DFT results

With r²SCAN, we obtain for ZrMoN2 [Pnma, orthorhombic] a volume of 11.0 Å³ per atom.
Calculations on Ag7Cu2 [C2/m, monoclinic] with EAM (force field) yield a volume of 15.9 Å³ per atom.
With r²SCAN, we obtain for TiPt2Cu [P4/mmm, tetragonal] a volume of 14.5 Å³ per atom.
Calculations on SrZnGa3 [Fmm2, orthorhombic] with r²SCAN yield a volume of 20.5 Å³ per atom.
Calculations on ScNbN2 [P63/mmc] with PBEsol yield a volume of 10.6 Å³ per atom.
With PBEsol, we obtain for MnCuGa [P-62m] a volume of 12.7 Å³ per atom.
With r²SCAN, we obtain for Au4Sn3Sb [Pmm2, orthorhombic] a volume of 22.3 Å³ per atom.
With PET-OMAD-S (machine-learned potential), we obtain for P4N6O [Pnnm] a volume of 13.2 Å³ per atom.
Calculations on Au4InSn2Sb [Pmm2] with r²SCAN yield a volume of 22.0 Å³ per atom.
Calculations on Ti2MnS6 [C2/m, monoclinic] with r2SCAN+rVV10 yield a volume of 19.0 Å³ per atom.
With r²SCAN, we obtain for Sr2Cu [I4/mmm, tetragonal] a volume of 35.1 Å³ per atom.
Calculations on Al4Co4Ni4CuAg3 [Immm, orthorhombic] with MACE-MPA-0 (machine-learned potential) yield a volume of 12.8 Å³ per atom.
With r²SCAN, we obtain for AuCuIn2Sn4 [P2/m, monoclinic] a volume of 24.9 Å³ per atom.
Calculations on SnGe2Si2 [P1, triclinic] with GFN1-xTB (tight binding) yield a volume of 24.6 Å³ per atom.
With r2SCAN+SOC, we obtain for Cu4SnPb7 [P-43m, cubic] a volume of 24.8 Å³ per atom.
With SOGGA, we obtain for LiCu2AgCl4 [I-4] a volume of 20.3 Å³ per atom.
Calculations on YAuSi [P63mc, hexagonal] with PBEsol yield a volume of 19.9 Å³ per atom. In the lab, YAuSi (P63mc) shows a volume of 20.03 Å³/atom (diffraction).
With PBEsol, we obtain for MoW3S6 [Pm, monoclinic] a volume of 16.0 Å³ per atom.
With HISS, we obtain for Zn6S5Se [C222, orthorhombic] a volume of 20.1 Å³ per atom.
With rev-vdW-DF2, we obtain for Hf2Zr2SeS3Te4 [Cm, monoclinic] a volume of 26.1 Å³ per atom.
Calculations on vacancy-ordered double perovskite Cs2HfBr6 [Fm-3m] with r²SCAN yield a volume of 36.7 Å³ per atom.
Calculations on SeO2 [P41212, tetragonal] with PBEsol yield a volume of 14.1 Å³ per atom. When SeO2 (P42/mbc) is measured, the volume is 14.65 Å³/atom (173 K, diffraction).
Calculations on Ca3SiO [Pm-3m, cubic] with AM05 yield a volume of 20.4 Å³ per atom. As measured, Ca3SiO (Pnma) has a volume of 20.98 Å³/atom (diffraction).
Calculations on Hf4Ti2PdSb [Pm, monoclinic] with HSE06 yield a volume of 19.5 Å³ per atom.
With r2SCAN+D3(BJ)+SOC, we obtain for AcFBrI [R3m, rhombohedral] a volume of 31.5 Å³ per atom.
Calculations on CrRh3 [P63/mmc] with PBEsol yield a volume of 12.9 Å³ per atom.
Calculations on Cd3ZnTe4 [Pmc21, orthorhombic] with HSE06 yield a volume of 33.7 Å³ per atom.
With vdW-DF3-opt1, we obtain for CoAuSn4 [P4/mmm, tetragonal] a volume of 22.1 Å³ per atom.
With HSE06, we obtain for Ag2HgGeSe2Te2 [C2] a volume of 29.6 Å³ per atom.
With r²SCAN, we obtain for Ni2Pd3AuZn6 [I4mm, tetragonal] a volume of 13.4 Å³ per atom.
With PBEsol, we obtain for La8P4SeS2 [C2/m, monoclinic] a volume of 27.6 Å³ per atom.
Calculations on Pb4AsI5 [C2/m, monoclinic] with HSE06 yield a volume of 40.7 Å³ per atom.